Computed values

Q: What does rVV10 give for Pt_Co (site 2 of 6) in Co6Pd [P-3m1] (x_Pt = 8.33%)?
A: The density of electronic states g(E) within roughly 0.4 eV on either side of the Fermi level is 1.101 states/eV per atom, the spin polarisation in the vicinity of the Fermi level is -60.58 %, the cell spin magnetic moment is 19.01 μB and the maximum local spin moment is 1.917 μB.

Task: estimate the r2SCAN+D3(BJ) result for a neutral Cu-on-Pd antisite in Pd4Cu5 [Immm] (27-atom cell).
Answer: density of electronic states g(E) within roughly 0.4 eV on either side of the Fermi level 0.439 states/eV per atom

Task: estimate the r2SCAN+rVV10 result for Ni_Mo⁰ in MoNi7 [Fm-3m] (supercell of 32 atoms).
Answer: density of electronic states g(E) within roughly 0.4 eV on either side of the Fermi level 1.152 states/eV per atom, spin polarisation in the vicinity of the Fermi level -52.26 %, cell spin magnetic moment 12.53 μB and maximum local spin moment 0.947 μB

Task: estimate the HISS result for Co_Pd in Y4Pd2Ag [R-3m] (substituted fraction x = 1/8).
Answer: density of electronic states g(E) within roughly 0.4 eV on either side of the Fermi level 0.613 states/eV per atom

Task: estimate the r2SCAN+D3(BJ)-ATM result for Ti_Al in D0c Pt3Al (substituted fraction x = 1/8).
Answer: density of electronic states g(E) within roughly 0.4 eV on either side of the Fermi level 0.499 states/eV per atom

Task: estimate the TM result for La_Ta in 2H-tantalum disulfide (substituted fraction x = 1/8) (remark: doubtful: the cells may differ in a second way, such as a distortion that only some of them made, so their differences needn't come from the stated change).
Answer: density of electronic states g(E) within roughly 0.4 eV on either side of the Fermi level 0.521 states/eV per atom

Task: estimate the r²SCAN result for W substituting for Ta in D022 TaAl3 [I4/mmm] (1 in 9).
Answer: density of electronic states g(E) within roughly 0.4 eV on either side of the Fermi level 0.175 states/eV per atom

Q: What does GGA-PBEsol give for a neutral O interstitial in Sr2LuWO6 [C2/m] (30-atom cell)?
A: The density of electronic states g(E) within roughly 0.4 eV on either side of the Fermi level is 0.201 states/eV per atom.

Task: estimate the GGA-PBEsol result for Vac_Sc⁰ in ScNiNO [Pmmm] (supercell of 32 atoms).
Answer: density of electronic states g(E) within roughly 0.4 eV on either side of the Fermi level 0.468 states/eV per atom, cell spin magnetic moment 0.000 μB and maximum local spin moment 1.065 μB

Task: estimate the HSEsol result for Yb2Co3NiSi4 [C222].
Answer: density of electronic states g(E) within roughly 0.4 eV on either side of the Fermi level 0.358 states/eV per atom

Task: estimate the r²SCAN result for CaCo6Sb4 [P-6m2].
Answer: density of electronic states g(E) within roughly 0.4 eV on either side of the Fermi level 0.543 states/eV per atom, spin polarisation in the vicinity of the Fermi level -26.77 % and maximum local spin moment 1.351 μB

Task: estimate the rev-vdW-DF2 result for Mo2Re2S7Se [Pm].
Answer: density of electronic states g(E) within roughly 0.4 eV on either side of the Fermi level 0.420 states/eV per atom

Q: What does HSE give for Hf2Ge [I4/mcm]?
A: The density of electronic states g(E) within roughly 0.4 eV on either side of the Fermi level is 0.263 states/eV per atom.

Task: estimate the GGA-PBEsol result for ZrNbSe3Te [Pm].
Answer: density of electronic states g(E) within roughly 0.4 eV on either side of the Fermi level 0.523 states/eV per atom

Task: estimate the GGA-PBEsol result for Co2PdNi2 [R3m].
Answer: density of electronic states g(E) within roughly 0.4 eV on either side of the Fermi level 1.208 states/eV per atom, spin polarisation in the vicinity of the Fermi level -66.98 %, shear modulus (VRH average) 104.6 GPa, Young's modulus (Voigt–Reuss–Hill average) 271.6 GPa, C11 399.5 GPa and C12 158.5 GPa

Q: What does r²SCAN give for HfCoGe [P-62c]?
A: The density of electronic states g(E) within roughly 0.4 eV on either side of the Fermi level is 0.405 states/eV per atom.

Task: estimate the r2SCAN+D3(BJ)-ATM result for ZrPdZn11 [P-1].
Answer: density of electronic states g(E) within roughly 0.4 eV on either side of the Fermi level 0.284 states/eV per atom

Q: What does SG4 give for Ag_Rh in CeCo4B4-type YRh4B4 (x_Ag = 12.5%)?
A: The density of electronic states g(E) within roughly 0.4 eV on either side of the Fermi level is 0.390 states/eV per atom.

Task: estimate the r²SCAN result for ZrRu6P4 [P-6m2].
Answer: density of electronic states g(E) within roughly 0.4 eV on either side of the Fermi level 0.355 states/eV per atom

Q: What does r²SCAN give for P substituting for Se (site 4 of 4) in Pt5SSe4Te5 [P3m1] (1 in 12)?
A: The density of electronic states g(E) within roughly 0.4 eV on either side of the Fermi level is 0.335 states/eV per atom.

Task: estimate the r²SCAN result for Zn_Sc⁰ (8-fold site) in Sc4Zn3Al [R-3m] (supercell of 32 atoms).
Answer: density of electronic states g(E) within roughly 0.4 eV on either side of the Fermi level 0.654 states/eV per atom

Task: estimate the r²SCAN result for Si_Mg⁰ in BaMg2AgSi [I4mm] (supercell of 25 atoms).
Answer: density of electronic states g(E) within roughly 0.4 eV on either side of the Fermi level 0.394 states/eV per atom

Q: What does optB88-vdW give for Co2FeSi [Fm-3m]?
A: The density of electronic states g(E) within roughly 0.4 eV on either side of the Fermi level is 1.191 states/eV per atom, the spin polarisation in the vicinity of the Fermi level is -68.01 % and the maximum local spin moment is 2.800 μB.
Measurements on it find an ordered moment of 2.6 μB (L2_1 full Heusler, for Fe, 300 K, XMCD at L2).

Task: estimate the TASK result for Hf-site vanadium in HfZrTa4 [F-43m] (substituted fraction x = 1/4).
Answer: density of electronic states g(E) within roughly 0.4 eV on either side of the Fermi level 1.268 states/eV per atom, spin polarisation in the vicinity of the Fermi level -34.43 %, cell spin magnetic moment 9.834 μB and maximum local spin moment 2.792 μB